Simulation summary

1. NaInTe2 in I4/mcm: HSE formation energy from the elements -0.71 eV/atom
2. cubic BaF2: vdW-DF3-opt2 polycrystalline shear modulus G 24.9 GPa, E_iso 65.6 GPa, isotropic transverse contraction ratio 0.318, elastic stiffness constant C11 92.8 GPa, elastic stiffness constant C12 43.8 GPa, elastic stiffness constant C13 43.8 GPa; vs experimental value: shear modulus 25.5 GPa, Young's modulus 65.8 GPa, Poisson's ratio 0.303 (295 K, Hill average of single-crystal elastic constants), C11 91.99 GPa (single crystal, 298 K), C12 41.57 GPa (single crystal, 298 K)
3. hcp Zn in P63/mmc: r²SCAN unit cell dimension a 2.602 Å, c 4.954 Å; vs experimental value: a = 2.664, c = 4.945 Å (hcp)
4. YAB (YAl3(BO3)4) in R32: GGA-PBEsol cell volume per atom 9.0 Å³/atom; vs experimental value: volume 9.03 Å³/atom (diffraction)